Simulation summary

PBEsol predicts that CuLaO₂ (C2/m) has a computed band gap of 2.4 eV. PBEsol gives MgBe₃SeTe₃ (R3m) (uniaxially strained by -1.6% along [0001]) a computed band gap of 1.4 eV. HSE06 gives GaAl2N3 (P3m1) (at 1.5 GPa) a computed band gap of 4.3 eV. Measurements on GaAl2N3 (alloy, P63mc) find a band gap of 4.87 eV (film, optical transmittance and reflectance). vdW-DF3-opt2 predicts that Sn₇Se₂Te₅ (C2/m) ([100]–[010] shear strain: +1.5%) has a computed band gap of 0.0 eV. DD-r2SCANH predicts that niobia (Nb₂O₅) (P2₁/m) has a computed band gap of 4.8 eV. When Nb2O5 (phase not stated) is measured, the band gap is 3.4 eV (n-type). HISS predicts that BaSrTi2N4 (I-4) has a computed band gap of 3.5 eV. PBEsol+SOC predicts that AuCo₂MnN (P4/mmm) has a computed band gap of 0.0 eV. HSE06 predicts that TiVGe (P4/nmm) (+2.4% shear strain between [001] and [110]) has a computed band gap of 0.0 eV. PBE0 predicts that Cs2BeO2 (I4/mmm) has a computed band gap of 4.9 eV. HSE12s gives Ba2CdBi2 (Cmc21) a computed band gap of 0.5 eV. B3PW91 gives Zn2Pb3Te5 (I-4m2) a computed band gap of 1.1 eV. HSEsol predicts that Ti2PtPdGa2 (P-6m2) (at 12 GPa) has a computed band gap of 0.0 eV.